First-principles data

2H-SiC (P6₃mc, hexagonal), biaxially strained by +0.8% in the (101̄0) plane
functional: revTPSS
CBM effective mass: 0.35 m_e
observed: unstrained SiC (phase not stated): electron mass 0.6 m_e (mean value)

Sn₂Si₃Ge₅ (Imm2, orthorhombic)
functional: DFT (PBE)
cell volume per atom: 24.8 Å³ per atom

δ-HfN
functional: DFT (PBEsol)
remark: without LO-TO splitting
top zone-centre optical mode: 510 cm⁻¹

Cd₂PtZn (P4/mmm, tetragonal), biaxially strained by -1.2% in the (001) plane
functional: rev-vdW-DF2
density of states N(E) averaged over approximately EF ± 0.2 eV: 0.341 states/eV per atom
average electron speed at the Fermi level: 9.734 10⁵ m/s

FeMnPdNi (Pmmm, orthorhombic)
functional: DFT (PBEsol)
cell volume per atom: 12.4 Å³ per atom

CdZnCl₄, two-dimensional crystal, isotropic in-plane strain of +1%
functional: DFT (PBE)
conduction band minimum below the vacuum level: 3.93 eV

CaCdZnTe₃ (P3m1, trigonal)
functional: GLLB-SC
CBM effective mass: 0.13 m_e

ZrAl₂Sn (Pmm2, orthorhombic), uniaxially strained by +1% along [100]
functional: DFT (PBE)
a-axis lattice constant: 3.108 angstrom
unit-cell edge length b: 5.069 angstrom
unit-cell parameter c: 5.160 angstrom
mass per unit volume: 5.391 g/cc
distance from aluminum to the furthest atom in its first coordination sphere: 3.110 angstrom
average transverse strain: -0.237 %

ThPt₅ (P6/mmm, hexagonal), using the ThCo₅ cell parameters
functional: DFT (r2SCAN)
remark: doubtful
density of states N(E) averaged over approximately EF ± 0.2 eV: 0.470 states/eV per atom

AuO2 (Fmmm), +1.5% biaxial strain in the (001) plane
functional: r2SCAN+rVV10
cell volume per atom: 15.9 Å³ per atom

Mo₄SSe₇ (Pm, monoclinic), biaxially strained by -1.5% in the (001) plane
functional: PBE+D3(BJ)
mh* (harmonic average over directions): 1.050 m_e

2H-AuAlO₂
functional: PBE+D3
calculated band-gap energy: 0.66 eV

SnZr₃Ge₄ (P4̄3m, cubic)
functional: PBE+rVV10L
calculated band-gap energy: 0.00 eV

Mg₃CdO₄ (P2/m, monoclinic), using the Mg₃ZnO₄ cell parameters
functional: hybrid DFT (HSE06)
calculated smallest valence-to-conduction band gap at the same k-point: 3.826 eV

ZrSiO₄ (P4/nbm, tetragonal), +4.5% [100]/[001] shear strain
functional: DFT (r2SCAN)
mean nearest-neighbor separation: 1.746 angstrom
shortest Si–neighbor distance in the first coordination shell: 1.656 angstrom
distance from silicon to the furthest atom in its first coordination sphere: 1.668 angstrom

MgZn₃O₄ (P3m1, trigonal)
functional: DFT (PBEsol)
mh* (harmonic average over directions): 0.676 m_e

tetragonal PbTiO₃ (P4mm, tetragonal)
functional: DFT (PBEsol)
cell volume per atom: 12.6 Å³ per atom
observed: volume 12.63 Å³/atom (diffraction)

Ti₆InSb (P6̄m2, hexagonal), under 7.5 GPa
functional: DFT (LDA)
cell volume per atom: 16.0 Å³ per atom

wurtzite LiCl
functional: HSE06+D3(BJ)
calculated smallest valence-to-conduction band gap at the same k-point: 7.401 eV
observed: LiCl (Fm-3m): band gap 9.33 eV

NiPd₂In (F4̄3m, cubic)
functional: PBE+D2
cell volume per atom: 15.3 Å³ per atom

CdCo₃O₄ (Pm, monoclinic)
functional: CHGNet 0.3.0 (machine-learned potential)
remark: not the ground state
bulk modulus K: 91 GPa

NbSiC2 (P63mc)
functional: PET-MAD-S 1.6 (machine-learned potential)
remark: without LO-TO splitting
top zone-centre optical mode: 772 cm⁻¹

Hg₂ZnSe₃ (C2, monoclinic)
functional: DFT (LDA)
remark: doubtful: it includes the strain energy of another functional's geometry
ΔHf: -0.29 eV/atom

PbNbAsO6 (P312)
functional: DFT (PBE)
c13: 53.24 GPa
c33: 103.8 GPa
c44: 34.41 GPa
Hill-averaged Poisson ratio: 0.325
polycrystalline longitudinal elastic wave velocity vl: 4.960 km/s
polycrystalline transverse sound velocity: 2.527 km/s